Computed values

Compound & Symmetry & Case & Functional & Remark & Result & expt. \\
\hline
C₂InSc₄Sn & P6̄m2 & on the lattice of Ti4InSnC2 & DFT (PBEsol) & - & elastic stiffness c33 372.1 GPa; elastic stiffness c44 96.60 GPa; VRH Poisson's ratio 0.318; vL (polycrystal) 7.199 km/s; transverse sound velocity vt of the polycrystalline aggregate 3.718 km/s; θD from the mean sound velocity 506.9 K & - \\
Co₅Ti₆ & Immm & on the lattice of Co5Al6 & DFT (PBEsol) & - & N(E) within ~0.4 eV of EF 1.103 states/eV per atom; Voigt–Reuss–Hill shear modulus 50.54 GPa; E_Hill 141.9 GPa; VRH Poisson's ratio 0.404; vL (polycrystal) 6.572 km/s; transverse sound velocity vt of the polycrystalline aggregate 2.639 km/s & - \\
C₈Hf₂Mo₃Ta₃ & P2/m & - & DFT (PBEsol) & - & mean atomic volume 10.9 Å3/atom & - \\
GeMn₂Se₄ & I4̄2m & -2.4% uniaxial strain along [001] & DFT (LDA) & doubtful & reciprocal of the direction-averaged inverse hole effective mass 2.484 m_e & - \\
VPd3 & Pm-3m & +1% biaxial strain in the (001) plane & WC & - & magnetic moment 0.32 μB per atom & - \\
C8H12N4 & P-1 & at 2 GPa & rVV10 & - & mean atomic volume 8.2 Å3/atom & C8H12N4 (P-1) at ambient pressure: volume = 9.86 Å³/atom (183 K, diffraction) \\
H2NiO2 & P-3m1 & - & rev-vdW-DF2 & - & Voigt–Reuss–Hill shear modulus 41.29 GPa; E_Hill 102.3 GPa; elastic stiffness c11 172.5 GPa; elastic stiffness c12 70.66 GPa; elastic stiffness c13 28.79 GPa; elastic stiffness c33 68.06 GPa & - \\
CsH₅KP & Cm & - & PET-MAD-S 1.6 (machine-learned potential) & - & Voigt–Reuss–Hill shear modulus 4.63 GPa; E_Hill 11.55 GPa; VRH Poisson's ratio 0.248; vL (polycrystal) 2.503 km/s; transverse sound velocity vt of the polycrystalline aggregate 1.449 km/s; θD from the mean sound velocity 177.6 K & - \\
InAlB2N4 & I-42m & - & hybrid DFT (HSE06) & - & bulk modulus B 253 GPa & - \\
Al₂InN₂Sb & Cm & - & DFT (r2SCAN) & - & mean atomic volume 18.2 Å3/atom & - \\
AuPt₃Y₂ & P4mm & - & DFT (r2SCAN) & - & mean atomic volume 19.7 Å3/atom & - \\
Fe2PtNi9 & Cmmm & +3% uniaxial strain along [001] & DFT (PBEsol) & - & N(E) within ~0.4 eV of EF 1.114 states/eV per atom; near-EF spin polarization -50.69 %; maximum local spin moment 2.832 μB; E_strained − E_unstrained 4.997 meV atom⁻¹; uniaxial tensile stress (negative in compression) 5.011 GPa & - \\
GeVW & P4/nmm & - & vdW-DF2 & - & N(E) within ~0.2 eV of EF 0.930 states/eV per atom & - \\
CrHf₅N₆ & C2/m & - & PBEsol+DMFT & not the ground state & highest long-lived on-site d-electron moment in the paramagnetic (PM) phase 2.431 μB; largest instantaneous d-shell magnetic moment 2.731 μB & - \\
ordered Mg₀.₅Zn₀.₃₇₅Cd₀.₁₂₅Se & C2 & - & hybrid DFT (HSE06) & - & calculated band-gap energy 2.85 eV & - \\
Sc2Mn3Fe & P63/mmc & - & hybrid DFT (HSE06) & doubtful & formation enthalpy 0.06 eV atom⁻¹ & - \\